| compound | symmetry | measured | functional | remark | volume [Å³ per atom] |
|---|---|---|---|---|---|
| CoPdO2 delafossite | - | - | HSE06+D3 | - | 10 |
| BaCuSF | P4/nmm | - | PBE+D3 | - | 19 |
| BeI2 | I41/acd | volume = 33.01 Å³/atom (diffraction) | r2SCAN0 | - | 35 |
| trigonal Mn2ZnAs2 | P-3m1 | volume = 19.13 Å³/atom (diffraction) | optB88-vdW | - | 18 |
| orthorhombic Ba3Dy2P4S16 | Pbcn | volume = 24.72 Å³/atom (293 K, diffraction) | HSE06+D3 | - | 24 |
| delafossite AgInO2 | R-3m | volume = 14.63 Å³/atom (diffraction) | r2SCAN0 | - | 14 |
| zinc-blende CdS | - | volume = 24.81 Å³/atom (diffraction) | r²SCAN | - | 25 |
| tetragonal Nb5Si3 | I4/mcm | volume = 16.03 Å³/atom (diffraction) | r2SCAN0 | - | 16 |
| orthorhombic OsB2 | Pmmn | volume = 9.18 Å³/atom (diffraction) | DFT-LDA | - | 9 |
| hexagonal CaZnOS | P63mc | - | rev-vdW-DF2 | - | 17 |
| Heusler Co2TiSn | Fm-3m | volume = 13.96 Å³/atom (diffraction) | r²SCAN | - | 14 |
| B2 NiAl | Pm-3m | volume = 11.96 Å³/atom (diffraction) | revPBE | - | 12 |
| tetragonal CsPb2Br5 | - | - | vdW-DF2 | - | 38 |
| CuSiO3·H2O dioptase | - | volume = 9.92 Å³/atom (diffraction) | revPBE | - | 11 |
| FeB-type YPt | - | - | HSE | - | 22 |
| orthorhombic LaTe3 | Cmcm | - | SCAN | - | 33 |
| tetragonal CuInTe2 | I-42d | volume = 29.33 Å³/atom (diffraction) | HSEsol | - | 29 |
| orthorhombic Bi2WO6 | Pca21 | volume = 13.55 Å³/atom (diffraction) | r²SCAN | - | 14 |
| trigonal SbI3 | - | volume = 42.20 Å³/atom (diffraction) | B3LYP | it relaxed far from the starting structure | 86 |
| cristobalite-type BPO4 | I-4 | volume = 10.38 Å³/atom (diffraction) | revTPSS | - | 11 |
| monoclinic AuCl3 | P21/c | volume = 26.81 Å³/atom (diffraction) | HSE | - | 34 |
| monoclinic Eu2O2(SO4) | C2/c | volume = 12.36 Å³/atom (diffraction) | revPBE | - | 13 |
| monoclinic Ca4GdO(BO3)3 | Cm | volume = 12.49 Å³/atom (diffraction) | r²SCAN | - | 12 |
| TlSe-type TlInTe2 | - | volume = 32.28 Å³/atom (diffraction) | HSE | - | 34 |
| GaBr3 | P21/c | volume = 32.76 Å³/atom (diffraction) | r²SCAN | - | 35 |
| orthorhombic LuCoC2 | Amm2 | - | r²SCAN | - | 11 |
| orthorhombic Cs2CuNbSe4 | Fddd | volume = 33.39 Å³/atom (293 K, diffraction) | DFT-LDA | - | 31 |
| ottemannite Sn2S3 | - | volume = 23.28 Å³/atom (diffraction) | optB86b-vdW | - | 24 |
| AlAs | - | volume = 22.67 Å³/atom (diffraction) | HSE06+D3 | - | 22 |
| hexagonal perovskite Ba5Ta4O15 | - | volume = 14.23 Å³/atom (diffraction) | HSE | - | 14 |
| orthorhombic YF3 | Pnma | volume = 11.96 Å³/atom (diffraction) | r2SCAN+D4 | - | 12 |
| β-NaFeO2-type ZnGeN2 | - | volume = 11.40 Å³/atom (diffraction) | GGA-PBE | - | 12 |